Calculated properties

crystal; space group; functional; remark; result; experiment
Pb4Sn2Se4TeS; No. 38; r²SCAN; doubtful: it includes the strain energy of another functional's geometry; formation energy -0.54 eV per atom; -
FeGaO3; R32; r²SCAN; -; largest spin moment on one atom 3.794 μB; FeGaO3 (Pna21): ordered moment = 3.9 μB (for Fe, Fe1 site)